Simulation summary

Co₂TiGa (Fm3̄m, #225)
functional: r2SCAN
bulk modulus B0: 176 GPa

V₂O₅ (Cc, #9)
functional: r²SCAN+U
bulk modulus B0: 33 GPa
observed: V2O5 (Pmmn): bulk modulus 50 GPa

LaTaO4 (P21)
functional: r2SCAN
bulk modulus B0: 151 GPa

Mg₂ZrV₂O₆ (Pnma, #62)
functional: r²SCAN+U
bulk modulus B0: 154 GPa

GdSnMoI₇O₂₄ (P1, #1)
functional: r²SCAN+rVV10
bulk modulus B0: 32 GPa

CsSc12Ga6Te12 (P-62m)
functional: r²SCAN+rVV10
bulk modulus B0: 33 GPa

FeCo₂P₃ (Pnma, #62)
functional: r2SCAN
bulk modulus B0: 213 GPa

Ti₃GeSiN₆ (P2₁/m, #11)
functional: r2SCAN
bulk modulus B0: 116 GPa

Li2CaMgAl2N4 (Pc)
functional: r2SCAN
bulk modulus B0: 113 GPa

La₂Zr₂O₅Se₂ (I4/mmm, #139)
functional: r2SCAN
bulk modulus B0: 112 GPa

Na₃ScCl₆ (P2₁/c, #14)
functional: r²SCAN+rVV10
bulk modulus B0: 27 GPa

CsTa₆Si₆N₁₅ (P6̄2m, #189)
functional: r2SCAN
bulk modulus B0: 124 GPa

zinc-blende ZnS (F4̄3m, #216)
functional: r²SCAN+rVV10
bulk modulus B0: 81 GPa
observed: bulk modulus 77.6 GPa (zincblende)

LaDyO₂Cl₂ (P2₁/m, #11)
functional: r²SCAN+rVV10
bulk modulus B0: 81 GPa

KHTe₂O₆F₂ (P1, #1)
functional: r²SCAN+rVV10
bulk modulus B0: 27 GPa

Fe₄Ni₁₈AlB₆ (Imm2, #44)
functional: r2SCAN
bulk modulus B0: 226 GPa

Co₂Pt₂N (I4/mmm, #139)
functional: r2SCAN
bulk modulus B0: 231 GPa

orthorhombic CdP₂
functional: r²SCAN+rVV10
bulk modulus B0: 65 GPa

AgSbS₂ (Pnma, #62)
functional: r²SCAN+rVV10
bulk modulus B0: 30 GPa

Mn₄BAs₂ (I4/mcm, #140)
functional: r2SCAN
bulk modulus B0: 46 GPa

monoclinic MnSb₂S₄
functional: r²SCAN+rVV10
bulk modulus B0: 29 GPa

CoGa₂Al (Cmcm, #63)
functional: r2SCAN
bulk modulus B0: 119 GPa

TiTaB2 (Cmcm)
functional: r2SCAN
bulk modulus B0: 260 GPa

ScZr₂₃N₃₂ (Pm, #6)
functional: r2SCAN
bulk modulus B0: 205 GPa

MgHf₃N₄ (Pm3̄m, #221)
functional: r2SCAN
bulk modulus B0: 259 GPa

Hf₂TiC₂ (C2/m, #12)
functional: r2SCAN
bulk modulus B0: 187 GPa

FePO₄ (P1̄, #2)
functional: r²SCAN+U+rVV10
bulk modulus B0: 42 GPa
observed: FePO4 (P3121): bulk modulus 24.2 GPa (high-pressure neutron powder diffraction)

AgScTe₂ (P3m1, #156)
functional: r²SCAN+rVV10
bulk modulus B0: 54 GPa

Pb2ZnTeF4 (Pmn21)
functional: r2SCAN
bulk modulus B0: 46 GPa

EuTa₇O₁₉ (P6̄c2, #188)
functional: r2SCAN
bulk modulus B0: 198 GPa

ZnAl6SiP8 (P3m1)
functional: r2SCAN
bulk modulus B0: 89 GPa

PbScAlS₄ (P2₁, #4)
functional: r2SCAN
bulk modulus B0: 25 GPa